{"formula": "Co3GaGe2", "sg": "P6/mmm", "case": "double counting: fixed, bands: r2scan, kelvin: 600", "xc": "r2SCAN+DMFT at 600 K with a fixed double counting", "magnetic-ion PDOS normalized to the total DOS at the poorer DMFT gap edge (0 when the gap is absent or determined by a wide band) [%]": 0.00}
{"formula": "B20 MnSi", "expt.": "volume = 11.82 Å³/atom (diffraction)", "xc": "DFT (PBEsol)", "volume [Å^3/atom]": 11.2}
{"formula": "ordered Sn0.5Ge0.5(010)", "sg": "Pnnm", "xc": "DFT (r2SCAN)", "VBM depth below vacuum [eV]": 4.57}
{"formula": "Ni3Pd2Cu3", "sg": "P4mm", "xc": "DFT (r2SCAN)", "magnetic moment per atom [Bohr magnetons per atom]": 0.00}
{"formula": "MnAlO2(BO3)", "sg": "P-1", "xc": "r2SCAN+U", "remark": "the magnetic order is undecided", "highest magnetic moment on any atom [Bohr magnetons]": 2.54, "magnetic polarization J [T]": 0.00, "energy advantage of parallel spin alignment over the best alternative arrangement [meV per magnetic atom]": -20}
{"formula": "Rh2ZrO5", "sg": "P-1", "xc": "DFT (r2SCAN)", "mass density [g/cm^3]": 6.74, "cohesive energy of the solid [eV/atom]": 5.68}
{"formula": "MgGa2O2", "sg": "Ibam", "xc": "the learned potential PET-MAD, at its own relaxed structure and not DFT's", "equilibrium volume predicted by a machine-learned interatomic potential [Å^3/atom]": 13.79, "MLIP formation energy (MLIP-relaxed structures) [eV/atom]": -1.527, "energy relative to competing phases from a machine-learning potential at its own optimized geometries [meV atom⁻¹]": 387}
{"formula": "CoThCl6", "sg": "P-31c", "xc": "r2SCAN+U+rVV10", "highest magnetic moment on any atom [Bohr magnetons]": 2.68, "magnetic polarization J [T]": 0.00, "energy advantage of parallel spin alignment over the best alternative arrangement [meV per magnetic atom]": -1}
{"formula": "Cs2TlInS4", "sg": "C2", "xc": "hybrid DFT (HSE06)", "computed VBM–CBM gap [eV]": 3.01}
{"formula": "NbMoMn3P5", "sg": "P6_3mc", "xc": "r2SCAN+rVV10", "mass density [g/cm^3]": 5.90, "formation energy with respect to competing phases [meV atom⁻¹]": 24, "cohesive energy of the solid [eV/atom]": 4.79, "density of states at the Fermi level [per eV per atom]": 0.52}
{"formula": "SrBiCoSbO6", "sg": "Pc", "xc": "r2SCAN+U", "formation energy [eV/atom]": -1.90}
{"formula": "GaV3O6", "sg": "Ia-3", "xc": "r2SCAN+U", "incompressibility [GPa]": 214}
{"formula": "VNiSb", "sg": "F-43m", "case": "transition: Curie", "xc": "r2SCAN linear response, Monte Carlo", "TC from linear-response Jij [K]": 708}
{"formula": "Sn3O5", "sg": "P2_1/c", "xc": "r2SCAN+rVV10", "formation energy [eV/atom]": -1.82}
{"formula": "Co6RhPt", "sg": "Fm-3m", "xc": "DFT (r2SCAN)", "computed VBM–CBM gap [eV]": 0.00}
{"formula": "Hf3ZrCrFeAl6", "sg": "P3m1", "xc": "DFT (r2SCAN)", "volume [Å^3/atom]": 16.9}
{"formula": "Mn2VGa", "sg": "Fm-3m", "expt.": "ordered moment = 1.28 μB (for Mn, with roughly 8% anti-site disorder, at 6 K, by neutron diffraction), net moment = 0.47 μB/atom (at 5 K, on a polycrystal)", "xc": "DFT (PBEsol)", "highest magnetic moment on any atom [Bohr magnetons]": 1.28, "magnetic polarization J [T]": 0.48, "magnitude of the spin polarisation P at the Fermi energy [%]": 90}
{"formula": "Y4CoPd3Sb4(210)", "sg": "P-43m", "xc": "r2SCAN+rVV10", "E_vac − EF [eV]": 3.74}
{"formula": "Be3N2", "sg": "Pnma", "expt.": "Be3N2 (Ia-3): volume = 6.75 Å³/atom (diffraction)", "xc": "DFT (r2SCAN)", "volume [Å^3/atom]": 7.2}
{"formula": "Y2CuFeO5", "sg": "Pmn2_1", "xc": "r2SCAN+U", "volume [Å^3/atom]": 13.8}
{"formula": "ilmenite-type AgSbO3", "xc": "AFQMC on cohesion (against r2SCAN)", "AFQMC correction to E_coh [eV/atom]": -0.02}
{"formula": "Cs3SI", "sg": "Cmcm", "xc": "DFT (r2SCAN)", "mass density [g/cm^3]": 3.53, "formation energy with respect to competing phases [meV atom⁻¹]": 46, "cohesive energy of the solid [eV/atom]": 2.66}
{"formula": "Sc2Zr2O7", "sg": "Amm2", "xc": "DFT (r2SCAN)", "computed smallest valence-to-conduction band separation at the same k-point [eV]": 3.90}
{"formula": "TmMn2Si2C", "sg": "P4/mmm", "xc": "DFT (r2SCAN)", "volume [Å^3/atom]": 13.4}
{"formula": "Fe7IrO12", "sg": "R3", "xc": "r2SCAN with spin-orbit coupling, self-consistent", "self-consistent r2SCAN magnetocrystalline anisotropy constant K [MJ/m³]": 2.22, "MCA energy per magnetic atom calculated self-consistently with r²SCAN [meV]": 0.407}
{"formula": "NiGaSbS4", "sg": "P2/m", "xc": "r2SCAN+rVV10", "computed smallest valence-to-conduction band separation at the same k-point [eV]": 1.18}
{"formula": "Rh2Pd3Bi4", "sg": "P2_1/m", "xc": "r2SCAN+rVV10", "computed VBM–CBM gap [eV]": 0.00}
{"formula": "zinc-blende LiI", "expt.": "LiI (B1, Fm-3m): density = 4.06 g/cm³; LiI (Fm-3m): cohesive energy = 536.62 kJ/mol (298.15 K, atomisation enthalpy at 298 K)", "xc": "DFT (r2SCAN)", "mass density [g/cm^3]": 3.38, "formation energy with respect to competing phases [meV atom⁻¹]": -950, "cohesive energy of the solid [eV/atom]": 2.81}
{"formula": "CuGa3O5", "sg": "P21", "xc": "DFT (r2SCAN)", "computed VBM–CBM gap [eV]": 1.27}
{"formula": "Ca4HfAs4", "sg": "P-1", "xc": "DFT (r2SCAN)", "mass density [g/cm^3]": 4.54, "formation energy with respect to competing phases [meV atom⁻¹]": 44, "cohesive energy of the solid [eV/atom]": 4.23, "density of states at the Fermi level [per eV per atom]": 0.02}
{"formula": "NaAgFe2S4", "sg": "Pc", "xc": "DFT (r2SCAN)", "formation energy [eV/atom]": -0.53}
{"formula": "L12 ZrPt3", "xc": "DFT (r2SCAN)", "rigidity modulus [GPa]": 111, "Young's modulus (Y) [GPa]": 288}